[HSE12s] orthorhombic intermetallic HfTiNi2W2 (space group Imm2, no. 44): K_0 = 203 GPa
[DFT (r2SCAN)] tetragonal NaBaSF (space group P4/nmm, no. 129): frequency of the lowest Γ-point optical mode (negative values denote imaginary frequencies) = 71.57 cm-1, mean electronic dielectric constant ε_∞ = 3.445, direction-averaged n(0) = 1.856, birefringence n_∥ − n_⊥ relative to the optic axis = -0.065
[r²SCAN+D3(BJ)] monoclinic HgPtCl6 (mercury platinum chloride) (space group C2/m, no. 12) (remark: doubtful): electron effective mass m* = 1.38 m0
[DFT (PBEsol)] VCu2Pd (space group I4/mmm): density of states within about 0.4 eV of the Fermi energy = 0.693 states/eV per atom, VRH shear modulus G = 70.39 GPa, Young's modulus E in the Hill approximation = 188.0 GPa, highest phonon frequency at q = 0 for the cell used in the calculation = 276.2 cm-1, enthalpy of mixing ΔH_mix from the P4/mmm end members VCu3 and VPd3 = -53.67 meV per atom, Hill-averaged Poisson ratio = 0.336
[MS1] monoclinic Rb2SnMg2Te4 (rubidium tin magnesium telluride) (space group C2/m, no. 12): atomic volume = 37 Å3/atom
[r²SCAN+rVV10] tetragonal Sr2MnSnO6 (strontium manganese tin oxide) (space group I4/m, no. 87), on the lattice of Sr2TiSnO6: net magnetic moment μ = 0.3 Bohr magnetons per atom
[DFT (PBEsol)] tetragonal intermetallic ZrVAl2 (space group P4/mmm, no. 123): ρλ figure of merit for basal-plane transport = 10.84 10⁻¹⁶ Ω m², ρλ along the c-axis = 11.43 10⁻¹⁶ Ω m², Hill-averaged Poisson ratio = 0.287, longitudinal wave speed c_L in a polycrystal = 6.506 km/s, transverse acoustic velocity v_T in polycrystalline form = 3.555 km/s, Debye characteristic temperature from elastic data = 465.6 K
[DFT (r2SCAN)] Cu2InGaSe2Te2 (space group C2), -3% biaxial strain in the (001) plane: atomic volume = 25 Å3/atom
[hybrid DFT (HSE06)] rhombohedral Y3AlN4 (yttrium aluminum nitride) (space group R3m, no. 160): calculated VBM–CBM gap = 2.6 eV
[DFT (r2SCAN)] triclinic Sc4La3BiO12 (scandium lanthanum bismuth oxide) (space group P1, no. 1), +1% biaxial strain in the (001) plane: largest O–ligand distance in the first coordination shell = 2.470 angstrom, out-of-plane strain ε_⊥ for the (001) orientation = -0.681 %
[HISS] LiSrZnF6 (space group P312) (remark: without LO-TO splitting): highest phonon wavenumber at q = 0 (without LO–TO splitting) = 451 cm-1
[PET-OMAD-S+D3(BJ) (machine-learned potential)] half-Heusler NaMgP (space group F-43m): average lattice thermal conductivity at 300 K = 7.932 W/m-K, direction-averaged lattice contribution to the thermal conductivity at 300 K with every element isotopically pure = 8.059 W/m-K
[DFT (r2SCAN)] half-Heusler LiZnAs (space group F-43m, no. 216), -2% uniaxial strain along [110]: calculated VBM–CBM gap = 1.2 eV; vs experiment: unstrained LiZnAs (F-43m): band gap 1.51 eV (300 K, optical absorption edge)
[DFT (PBEsol)] tetragonal NbNO (space group I4_1md, no. 109) (remark: without LO-TO splitting): highest phonon wavenumber at q = 0 (without LO–TO splitting) = 767 cm-1
[PET-MAD-S 1.6 (machine-learned potential)] rock-salt TiC (space group Fm-3m, no. 225), +1% uniaxial strain along [111] (remark: without LO-TO splitting): highest phonon wavenumber at q = 0 (without LO–TO splitting) = 465 cm-1
[PET-OMAD-S (machine-learned potential)] SiSn (space group C2/c): atomic volume = 26 Å3/atom